Formula, Symmetry, System, Method, V/N [Å3/atom], measured
gallium antimonide (GaSb), -, -3.6% biaxial strain parallel to (001), r²SCAN, 27.6, -
rock-salt barium selenide, -, +1% biaxial strain parallel to (001), PET-MAD-S 1.6 (machine-learned potential), 37.2, unstrained BaSe (Fm-3m): volume = 35.94 Å³/atom (diffraction)
A15 Zr3Sn, -, -, PET-MAD-S 1.6 (machine-learned potential), 22.4, volume = 22.31 Å³/atom (diffraction)
tetragonal ordered Cd0.5Zn0.5Se, P-4m2, -, r²SCAN, 25.6, -
aluminum arsenide (AlAs), -, -2% [111] uniaxial strain, PBE, 23.3, unstrained AlAs (F-43m): volume = 22.67 Å³/atom (diffraction)
beta-Sn, I41/amd, at 3 GPa, MACE-MPA-0 (machine-learned potential), 26.8, "Sn (I41/amd) at ambient pressure: volume = 27.06 Å³/atom (298 K, diffraction)"
wurtzite CdSe, P63mc, at 2 GPa, Stillinger-Weber (force field), 26.7, CdSe (P63mc) at ambient pressure: volume = 28.05 Å³/atom (diffraction)
gallium phosphide (GaP), -, -, GFN1-xTB (tight binding), 22.5, volume = 20.24 Å³/atom (diffraction)
cubic cadmium oxide (CdO), Fm-3m, -, PBE, 13.8, volume = 12.94 Å³/atom (diffraction)
GeSiC2, P-4m2, -, PET-OMAD-S (machine-learned potential), 11.1, -
trigonal Hf2TaC2N, P-3m1, -, PBE, 11.8, -
CuRh, P4/mmm, -, PBE, 13.3, -
cubic Ti3AlC, Pm-3m, -, PET-MAD-S 1.6 (machine-learned potential), 14.5, -
silicon (Si), -, at 4 GPa, SCC-DFTB (tight binding), 19.6, Si (Fd-3m) at ambient pressure: volume = 20.02 Å³/atom (diffraction)
C15 CaIr2, Fd-3m, -, PBEsol, 17.5, -
D019 Ti3Sn, P63/mmc, -, LDA, 16.8, -
T2-MgAl2C2, P-3m1, -3% uniaxial strain along [11-20], PBEsol, 11.2, "unstrained MgAl2C2 (P-3m1): volume = 11.49 Å³/atom (298 K, diffraction)"
HfRuPtSi2, I-4m2, -, PBEsol, 15.2, -
tetragonal TiW2, I4/mmm, -, PET-OMAD-S (machine-learned potential), 15.7, -
trigonal CaBe2Sb2, P-3m1, -, PET-MAD-S 1.6 (machine-learned potential), 22.1, -
tetragonal ordered Mg0.5Hg0.5Se, P-4m2, -, LDA, 26.9, -
zinc-blende gallium nitride, -, -, LAK, 11.8, GaN (P63mc): volume = 11.52 Å³/atom (diffraction)
tetragonal B3N2Sb, I-4m2, -, PBEsol, 9.7, -
rock-salt CaO, Fm-3m, -, PBE, 14.1, "volume = 13.94 Å³/atom (298 K, diffraction)"
trigonal ordered In0.5Ga0.5N, P3m1, -2% biaxial strain parallel to (0001), PET-MAD-S 1.6+D3(BJ) (machine-learned potential), 12.9, -
rock-salt potassium hydride, -, -, LDA, 20.6, volume = 23.15 Å³/atom (diffraction)
O3-NaScO2, -, -, PW91, 12.0, volume = 11.77 Å³/atom (diffraction)
rock-salt barium telluride, -, -2% biaxial strain parallel to (110), PET-OMat-S+D3(BJ) (machine-learned potential), 41.7, unstrained BaTe (Fm-3m): volume = 42.62 Å³/atom (diffraction)
rock-salt rubidium fluoride, Fm-3m, -, PBE, 24.1, volume = 22.43 Å³/atom (diffraction)
rhombohedral ordered Mg0.5Zn0.5Se, R-3m, -1% biaxial strain parallel to (0001), PBEsol, 19.0, -
tetragonal Ti2Ag, I4/mmm, -1.5% biaxial strain parallel to (001), PBEsol, 16.5, -
trigonal AgNi, P-3m1, -, PBEsol, 13.7, -